| Compound | Space group | System | experimental value | Functional | Remark | Calculated minimum direct band gap [eV] |
|---|---|---|---|---|---|---|
| AuCuClI | Pmm2, #25 | - | - | r2SCAN+rVV10 | - | 0.439 |
| Ti2ZrPb3O9 | Pm, #6 | (001) in-plane biaxial strain of +0.75% | - | optB88-vdW | - | 2.268 |
| CaFCl | P63/mmc, #194 | +2% (11-20) biaxial strain, out-of-plane dimension fixed | - | HSE06@PBE | - | 6.985 |
| Sb2SSeTe | R3m | -2.25% biaxial strain in the (0001) plane, other dimensions held | - | GW (G0W0 from PBE) | doubtful: the step to a band edge, which was taken from another method's bands, may not hold here | 0.237 |
| As4N3F3 | C2/m, #12 | - | - | PBE+rVV10L | - | 0.669 |
| 3C-carborundum | F-43m, #216 | (111) in-plane biaxial strain of +1% | unstrained SiC (3C, F-43m): smallest direct gap 6.0 eV (298 K) | HSE06@PBE | - | 5.663 |
| BiSbSeTe2 | - | two-dimensional (2D) nanosheet | - | TPSS | - | 1.100 |
| ZnHgCdS3 | Imm2, #44 | - | - | GLLB-SC | - | 1.746 |
| As6SSe4Te4 | - | two-dimensional (2D) nanosheet | - | GGA-PBEsol | - | 0.939 |
| fluorite cadmium difluoride | - | - | smallest direct gap 8.7 eV | GGA-PBEsol | - | 3.357 |
| titanium(IV) oxide | Fd-3m, #227 | (110) in-plane biaxial strain of -2.25% | unstrained TiO2 (anatase, I41/amd): smallest direct gap 3.5 eV | GGA-PBEsol | - | 3.299 |
| cubic lanthanum aluminum oxide | - | (111) in-plane biaxial strain of +1% | unstrained LaAlO3 (R-3c): band gap 5.6 eV (single crystal, optical measurement) | HSE06@PBE | - | 5.250 |
| thallium arsenic selenide | R3m, #160 | - | band gap 1.3 eV | B3PW91 | - | 1.192 |
| In3Sc2YN6 | C2/m, #12 | (010) in-plane biaxial strain of +1.5% | - | PW91 | - | 1.942 |
| ordered Sc0.5In0.25Al0.25N | P3m1, #156 | - | - | GW (G0W0 from PBE) | - | 2.428 |
| ordered AlSb0.25As0.75 | P-43m, #215 | - | - | GW (G0W0 from PBEsol) | - | 1.234 |